Simulation summary

formula  space group  case  method  remark  result  measured
ZrHfGa4  P6/mmm  -  DFT-PBEsol  -  elastic stiffness constant C33 162.6 GPa; elastic stiffness constant C44 84.89 GPa; Voigt-Reuss-Hill Poisson ratio ν_VRH 0.251; longitudinal sound speed in the polycrystalline material 4.984 km s⁻¹; v_t (polycrystal) 2.876 km s⁻¹; Debye temperature from elastic wave velocities 369.0 K  -
RhTi4Al5  P4/mmm  -  DFT-HSE06  -  computed VBM–CBM gap 0.00 eV  -
Li2AgF3  P-3m1  at 4.5 GPa  DFT (LDA)  -  computed direct band gap 2.276 eV  -
CsRbF4  I41/amd  -  DFT (LDA)  doubtful: it includes the strain energy of another functional's geometry  total energy with respect to the Cmmm-ordered phase -51.38 meV atom⁻¹  -
KScTe2  P63/mmc  -  SevenNet-0 (machine-learned potential)  -  isotropic shear modulus μ (Hill approximation) 11.29 GPa; Young's modulus (Voigt–Reuss–Hill average) 29.30 GPa; elastic stiffness constant C11 41.68 GPa; elastic stiffness constant C12 17.49 GPa; elastic stiffness constant C13 16.66 GPa; elastic stiffness constant C33 33.91 GPa  -
ScAg3As2O8  C2/m  +2.4% biaxial strain in the (100) plane, other dimensions held  DFT-r2SCAN  doubtful  directional harmonic mean hole mass ⟨1/m_h*⟩⁻¹ 3.863 m₀  -
Ni3Fe4  I4/mmm  -  DFT-r2SCAN  -  net magnetization 1.91 Bohr magnetons per atom  -
CuHg2GaSe4  Cm  -  DFT-r2SCAN  -  E_form -0.36 eV/atom  -
CuAg3Hg2Si2S8  P1  at 1.5 GPa  DFT-r2SCAN  -  computed VBM–CBM gap 0.83 eV  -
LiC2O2  C2/m  -  DFT-HSE06  -  V/N 11.2 Å^3/atom  -
CuAg2NbS3Te  Cc  -  ωB97X  -  computed VBM–CBM gap 6.48 eV  -
Li2SiO3  Cmc21  +2.4% uniaxial strain along [010]  HSE06@PBE  -  computed direct band gap 7.329 eV  -
HfCdGa2  P4/mmm  on the lattice of HfZnGa2  MACE-MPA-0 (machine-learned potential)  -  bulk modulus 193 GPa  -
Mn4GaC2As  P-6m2  no spin  DFT-PBEsol  -  mean density of states in a window of roughly ±0.2 eV centred on E_F 1.139 states/eV per atom; ΔE vs. FM start 116.0 meV per Mn atom  -
LiTaRhTl  F-43m  -  BLYP  -  computed VBM–CBM gap 0.95 eV  -
CaMg6La  P-6m2  -  DFT-PBEsol  -  E_form -0.06 eV/atom  -
MgErCu2  Fm-3m  -  DFT-r2SCAN  not the ground state  Debye temperature from elastic wave velocities 246.2 K  -
BaLaPSe  R3m  -  DFT-PBEsol  -  directional harmonic mean hole mass ⟨1/m_h*⟩⁻¹ 0.528 m₀; isotropic shear modulus μ (Hill approximation) 31.83 GPa; Young's modulus (Voigt–Reuss–Hill average) 80.14 GPa; elastic stiffness constant C11 96.06 GPa; elastic stiffness constant C12 30.22 GPa  -
MgCdZn4Te6  P3m1  -  DFT-r2SCAN  -  isotropic shear modulus μ (Hill approximation) 19.87 GPa; Young's modulus (Voigt–Reuss–Hill average) 51.95 GPa; elastic stiffness constant C11 72.41 GPa; elastic stiffness constant C12 32.87 GPa; elastic stiffness constant C13 25.91 GPa  -
MgZnSn2As4  Ama2  -  DFT-PBEsol  -  V/N 26.3 Å^3/atom  -
Ir2Pt3Ni2  R3m  -  MACE-MPA-0 (machine-learned potential)  -  E_form 0.02 eV/atom  -
NbTi6Mo  P4/mmm  -  mBEEF  -  mean density of states in a window of roughly ±0.2 eV centred on E_F 1.928 states/eV per atom  -
MoSe2  P-6m2  at 1.5 GPa  GFN1-xTB (tight binding)  doubtful: it relaxed to a cell whose proportions differ from the given one's by over 8%  computed direct band gap 1.294 eV  MoSe2 (2H, P63/mmc) at ambient pressure: smallest direct gap 1.69 eV (single crystal, 77 K, A exciton series limit, E perpendicular to c, exciton absorption series)
SrRuO3  Imma  -2% biaxial strain in the (010) plane  DFT-r2SCAN  -  mean density of states in a window of roughly ±0.2 eV centred on E_F 0.245 states/eV per atom; spin polarisation in the vicinity of the Fermi level -95.95 %; maximum local spin moment 1.421 μ_B; strain-induced change in total energy 13.17 meV atom⁻¹; mean biaxial stress (tension positive) -8.767 GPa  unstrained SrRuO3 (Pnma): ordered moment 1.4 μB (for Ru, neutron powder diffraction)